First-principles data

Calculations on fcc Fe with SevenNet-l3i5 (machine-learned potential) (remark: not the ground state) yield a volume of 11 Å³/atom. Experiment gives it a volume of 11.58 Å³/atom (diffraction).
With MACE-MPA-0 (machine-learned potential), we obtain for hexagonal La4P2Se3 (P-6m2) a volume of 32 Å³/atom.
With SevenNet-l3i5 (machine-learned potential), we obtain for rhombohedral BiRuO3 (R3c) a volume of 13 Å³/atom.
With PET-OMat-S (machine-learned potential), we obtain for hexagonal InAlO3 (P63/mmc) a lowest optical phonon at the zone centre (negative if imaginary) of 91.32 cm⁻¹.
With GFN1-xTB (tight binding), we obtain for monoclinic CoNiSi4 (C2/m) (-3.6% uniaxial strain along [100]) an energy relative to the unstrained cell of 6.548 meV/atom and a uniaxial stress, positive in tension of -4.512 GPa.
With HSE06, we obtain for trigonal BaCl2 (P-3m1) a theoretical band gap of 6.3 eV.
With HSE03, we obtain for a sheet of TiMoSe2Te2 (on the lattice of WMoSe2Te2) a theoretical band gap of 0.0 eV.
With PBE, we obtain for monoclinic CuScSi2O6 (C2/c) a mean electron mass of 0.79 m_e.
Calculations on trigonal In5GaN6 (P31m) (+2% uniaxial strain along [1-100]) with PET-OMAD-S (machine-learned potential) yield an energy relative to the unstrained cell of 2.839 meV/atom and a uniaxial stress, positive in tension of 3.096 GPa.
With revPBE, we obtain for trigonal Y2Ag2MgSn (P3m1) an energy of formation of -0.4 eV/atom.
Calculations on monoclinic Ga2GeSiO7 (Cm) with SevenNet-l3i5 (machine-learned potential) (remark: doubtful: it relaxed to a cell whose proportions differ from the given one's by over 8%; without LO-TO splitting) yield a top optical phonon of 1007 cm-1.
With RPBE, we obtain for orthorhombic TaHf2WO8 (Cmm2) a density of states within about 0.4 eV of the Fermi level of 0.526 states/eV per atom.